DFT results

With DFT-PBE, we obtain for a Bi-on-Ir substitution in monoclinic Na2IrO3 (C2/m) (25% Bi substitution) a cell parameter a of 5.648 Å, a cell length b of 9.761 Å, a c-axis lattice parameter of 5.703 Å, an average bond length at the dopant site (6 nearest neighbors) of 2.272 Å and a relative change in volume per atom of 5.101 %.
With DFT-PBE, we obtain for In4Al2As3Sb3 (Cm) a cell parameter a of 22.96 Å, a cell length b of 4.419 Å, a c-axis lattice parameter of 7.640 Å, a volumetric mass density of 5.006 g/cm3, an average nearest-neighbor distance of 2.640 Å and a conventional unit cell angle β of 109.2 degrees.
With DFT-PBE, we obtain for a P substitutional on O (PO) (site 3 of 3) in tetragonal Mg3O4Zn (#123) (under +1.6% of biaxial strain in the (001) plane, 1 in 16) a cell parameter a of 4.341 Å, a c-axis lattice parameter of 4.339 Å, an average bond length at the dopant site (6 nearest neighbors) of 2.333 Å and a relative change in volume per atom of 2.698 %.
With DFT-PBEsol, we obtain for tetragonal MgO2Zn (#123) a cell parameter a of 3.004 Å and a c-axis lattice parameter of 4.238 Å.
Calculations on CdZnSe2 (P3m1) with DFT (r2SCAN) yield a cell parameter a of 4.153 Å, a c-axis lattice parameter of 6.884 Å, a volumetric mass density of 5.422 g/cm3, an average nearest-neighbor distance of 2.506 Å and a shortest interatomic distance of 2.450 Å.
Calculations on a Cl substitutional on Se (ClSe) (next to 3 Li) in hexagonal CuLiNa2Se2 (#187) (12.5% Cl) with DFT-PBEsol yield a cell parameter a of 4.164 Å, a c-axis lattice parameter of 8.152 Å, an average bond length at the dopant site (3 nearest neighbors) of 2.388 Å and a relative change in volume per atom of 3.865 %.
Calculations on an As substitutional on S (AsS) in trigonal Be2CCaS (#156) (under +1.2% of biaxial strain in the (0001) plane (on the ordered crystal's own axes), 1 in 6) with DFT-PBE yield a cell parameter a of 3.473 Å, a c-axis lattice parameter of 6.374 Å, an average bond length at the dopant site (4 nearest neighbors) of 2.273 Å and a relative change in volume per atom of 0.748 %.
With DFT-PBE, we obtain for Ga4AlAs2Sb3 (P1) a cell parameter a of 4.266 Å, a cell length b of 7.370 Å, a c-axis lattice parameter of 9.516 Å, a volumetric mass density of 4.990 g/cm3, an average nearest-neighbor distance of 2.569 Å and a mean separation ⟨d⟩ between arsenic and its 4 closest neighbors of 2.527 Å.
With DFT-PBE, we obtain for a nanosheet of BrCuTe2 (remark: doubtful) a cell parameter a of 5.288 Å.
With DFT-PBEsol, we obtain for MoSi2-type CuZr2 a cell parameter a of 3.191 Å and a c-axis lattice parameter of 11.04 Å. In experiments on it, a = 3.22, c = 11.183 Å (X-ray powder diffraction).
Calculations on a Sn substitutional on Al (SnAl) in cubic AlCuRu (#216) (1 in 8) with DFT (r2SCAN) yield a cell parameter a of 5.663 Å, an average bond length at the dopant site (4 nearest neighbors) of 2.511 Å and a relative change in volume per atom of 1.808 %.
Calculations on a Pb substitutional on In (PbIn) in hexagonal In2MnO6Ti (#187) (1 in 6) with DFT (LDA) yield a cell parameter a of 3.345 Å, a c-axis lattice parameter of 11.99 Å, an average bond length at the dopant site (6 nearest neighbors) of 2.490 Å and a relative change in volume per atom of 2.200 %.
With DFT-PBEsol, we obtain for chalcopyrite CdSnAs2 (I-42d) a cell parameter a of 6.111 Å, a c-axis lattice parameter of 12.01 Å, a volumetric mass density of 5.643 g/cm3, an average nearest-neighbor distance of 2.628 Å and a shortest interatomic distance of 2.626 Å. In the lab, CdSnAs2 (I-42d) shows a = 6.089, c = 11.925 Å (chalcopyrite, 298 K) and a density of 5.71 g/cm³ (chalcopyrite, 298 K).
With DFT-PBE, we obtain for rhombohedral AlGaO3 (#148) a cell parameter a of 4.929 Å and a c-axis lattice parameter of 13.40 Å.
With DFT-PBEsol, we obtain for a film with its surfaces parallel to the (100) planes of Co2FeNi2 (about 11 Å thick (on the ordered crystal's own axes)) a cell parameter a of 2.460 Å, a cell length b of 6.053 Å, an average nearest-neighbor distance of 2.398 Å and a thickness between the outermost atoms of 9.664 Å.
With DFT (r2SCAN), we obtain for a Ge substitutional on Sb (GeSb) in cubic In4P3Sb (#215) (1 in 4) a cell parameter a of 6.040 Å, an average bond length at the dopant site (4 nearest neighbors) of 2.574 Å and a relative change in volume per atom of -1.343 %.
With DFT-PBEsol, we obtain for orthorhombic B2Co2Y (#69) a cell parameter a of 4.964 Å, a cell length b of 4.965 Å, a c-axis lattice parameter of 9.264 Å, a volumetric mass density of 6.643 g/cm3, an average nearest-neighbor distance of 2.157 Å and a mean separation ⟨d⟩ between cobalt and its 4 closest neighbors of 1.986 Å.
Calculations on Sb substituting for W (site 2 of 4) in W4S5Se3 (Cm) (25% Sb) with r²SCAN+D3(BJ) yield a cell parameter a of 25.81 Å, a cell length b of 3.282 Å, a c-axis lattice parameter of 5.866 Å, an average bond length at the dopant site (6 nearest neighbors) of 2.648 Å and a relative change in volume per atom of 6.803 %.
Calculations on an Al substitutional on Sn (AlSn) in orthorhombic GeO8SiSn2 (#65) (1 in 4) with DFT (r2SCAN) yield a cell parameter a of 6.279 Å, a cell length b of 6.446 Å, a c-axis lattice parameter of 5.898 Å, an average bond length at the dopant site (6 nearest neighbors) of 1.926 Å and a relative change in volume per atom of -3.326 %.
With DFT-PBE, we obtain for orthorhombic Nb3Si8W (#71) a cell parameter a of 4.623 Å, a cell length b of 8.146 Å, a c-axis lattice parameter of 9.250 Å, a volumetric mass density of 6.553 g/cm3, an average nearest-neighbor distance of 2.667 Å and a shortest interatomic distance of 2.654 Å.
With DFT (LDA), we obtain for KLaTi2O6 (Amm2) a cell parameter a of 7.747 Å, a cell length b of 5.447 Å and a c-axis lattice parameter of 5.447 Å.
Calculations on a P substitutional on Ge (PGe) in trigonal GeSi3 (#156) (under -1.5% of biaxial strain in the (0001) plane, 1 in 9) with DFT-PBE yield a cell parameter a of 3.844 Å, a c-axis lattice parameter of 6.435 Å, an average bond length at the dopant site (4 nearest neighbors) of 2.337 Å and a relative change in volume per atom of -0.669 %.
Calculations on a F substitutional on O (FO) (2-fold site) in Ruddlesden-Popper Ba2O4Pb (25% F) with DFT-PBE yield a cell parameter a of 4.485 Å, a c-axis lattice parameter of 13.89 Å, an average distance from the dopant site to its nearest neighbor of 2.499 Å and a relative change in volume per atom of 8.774 %.
Calculations on In substituting for Ti in TiIrO4 (P-421m) (1 in 4) with DFT-PBEsol yield a cell parameter a of 4.610 Å, a c-axis lattice parameter of 6.119 Å, an average bond length at the dopant site (6 nearest neighbors) of 2.120 Å and a relative change in volume per atom of 2.763 %.